Calculated properties

formula; space group; case; functional; remark; result; measured
MgHN; Ama2, no. 40; C_N center, 1 in 16; HSE; doubtful; calculated maximum bandgap in the neighbourhood of the Fermi energy 1.994 eV; -
Hg₂Zn₅Se₇; Imm2, no. 44; Cu_Hg center, 1 in 4; r2SCAN+D3(BJ); doubtful: the moment doesn't fit the electron count, so bands are partly filled on this k-mesh; "calculated maximum bandgap in the neighbourhood of the Fermi energy 0.679 eV; calculated energy separation between the highest filled and lowest empty states 0.000 eV"; -
Ga2AlAs3; R3; Cd substituting for Al (site 2 of 2), 1 in 4; HSE; doubtful; calculated maximum bandgap in the neighbourhood of the Fermi energy 1.177 eV; -
ordered Cd₀.₂₅Zn₀.₇₅Se; P4̄m2, no. 115; S_Se center (next to 4 Zn), 1 in 16; DFT-LDA; -; "calculated maximum bandgap in the neighbourhood of the Fermi energy 0.904 eV; calculated energy separation between the highest filled and lowest empty states 0.904 eV"; Cd0.25Zn0.75Se (alloy, F-43m): band gap = 2.46 eV (film, 15 K, photoluminescence)